First-principles data

- matlockite-type BaClF (P4/nmm): PBE+D3 theoretical direct gap E<sub>g</sub>^dir 5.41 eV
- Hg<sub>3</sub>AsS<sub>4</sub>Br (P6<sub>3</sub>mc): r²SCAN theoretical direct gap E<sub>g</sub>^dir 1.98 eV
- CeOs4P12 (Im-3): HSEsol theoretical direct gap E<sub>g</sub>^dir 0.38 eV [experiment: optical gap 0.3 eV (filled skutterudite, optical)]
- Cd<sub>4</sub>P<sub>2</sub>I<sub>3</sub> (Pbca): revPBE+D3 theoretical direct gap E<sub>g</sub>^dir 1.68 eV
- monoclinic WZnO<sub>4</sub>, based on the r2SCAN crystal structure: PBE0 theoretical direct gap E<sub>g</sub>^dir 5.19 eV
- Cs<sub>2</sub>HgSe<sub>2</sub> (cesium mercury selenide) (Pbam), based on the r²SCAN-rVV10 crystal structure: HSE06 with spin-orbit coupling theoretical direct gap E<sub>g</sub>^dir 2.85 eV [experiment: band gap 2.9 eV (powder, diffuse reflectance)]
- Mn<sub>4</sub>Nb<sub>2</sub>O<sub>9</sub> (manganese niobium oxide) (P-3c1): PBE+D3 (remark: D3 may have made this false) theoretical direct gap E<sub>g</sub>^dir 1.50 eV
- Na<sub>2</sub>Ta<sub>4</sub>O<sub>11</sub> (sodium tantalum oxide) (R-3c), based on the r2SCAN crystal structure: CAM-B3LYP theoretical direct gap E<sub>g</sub>^dir 8.30 eV [experiment: smallest direct gap 4.5 eV (powder, UV-vis diffuse reflectance)]
- RbCoF<sub>3</sub> (rubidium cobalt fluoride) (Pm-3m): HSEsol theoretical direct gap E<sub>g</sub>^dir 4.85 eV
- 1T-TiS<sub>2</sub>: HSE06+D3 theoretical direct gap E<sub>g</sub>^dir 1.07 eV
- delafossite InAgO<sub>2</sub> (R-3m), based on the r2SCAN crystal structure: G0W0@r2SCAN theoretical direct gap E<sub>g</sub>^dir 2.77 eV [experiment: smallest direct gap 3.0 eV (3-layer polytype, powder, diffuse reflectance)]
- NdAlO3 (R-3c): r2SCAN+D4 (remark: 4f levels left out) theoretical direct gap E<sub>g</sub>^dir 4.80 eV
- Rb<sub>2</sub>AgVS<sub>4</sub> (rubidium silver vanadium sulfide) (Fddd), based on the r²SCAN-rVV10 crystal structure: G0W0@r2SCAN theoretical direct gap E<sub>g</sub>^dir 2.85 eV
- BiRbGeS<sub>4</sub> (P2<sub>1</sub>/c): r2SCANh theoretical direct gap E<sub>g</sub>^dir 2.99 eV
- Sr2Bi2O5 (Pnma), on the r2SCAN structure: evGW0 theoretical direct gap E<sub>g</sub>^dir 4.21 eV
- chalcostibite CuSbS<sub>2</sub> (Pnma), based on the r²SCAN-rVV10 crystal structure: HISS theoretical direct gap E<sub>g</sub>^dir 2.02 eV [experiment: smallest direct gap 1.6 eV (300 K, optical absorption)]
- goslarite (ZnSO<sub>4</sub>·7H<sub>2</sub>O): r2SCAN0 theoretical direct gap E<sub>g</sub>^dir 7.97 eV
- KSbSe2 (P-1): PBE theoretical direct gap E<sub>g</sub>^dir 1.27 eV
- CoBr<sub>2</sub> (cobalt bromide) (P-3m1), cell and atomic positions from r²SCAN+U+rVV10: HLE17 theoretical direct gap E<sub>g</sub>^dir 1.91 eV [experiment: CoBr2 (P-3m1): band gap 3.0 eV (film, 1 layer, scanning tunnelling spectroscopy)]
- Li2PbGeS4 (I-42m), on the r2SCAN structure: DD-r2SCANH with spin-orbit coupling theoretical direct gap E<sub>g</sub>^dir 2.54 eV
- RbSn2Br5 (I4/mcm), on the r2SCAN+rVV10 structure: HSE06 with spin-orbit coupling theoretical direct gap E<sub>g</sub>^dir 3.15 eV [experiment: band gap 3.08 eV (powder, diffuse reflectance)]
- Ba2HgS5 (Pnma): HSE06, corrected for spin-orbit coupling theoretical direct gap E<sub>g</sub>^dir 2.71 eV
- chalcopyrite AlAgTe<sub>2</sub>, based on the r²SCAN-rVV10 crystal structure: LC-ωPBE theoretical direct gap E<sub>g</sub>^dir 6.61 eV [experiment: band gap 2.2 eV (chalcopyrite)]
- LiCuVO4 (Imma): HSE06+D3 theoretical direct gap E<sub>g</sub>^dir 3.43 eV [experiment: optical gap 2.15 eV (single crystal, along b, ellipsometry on cooling)]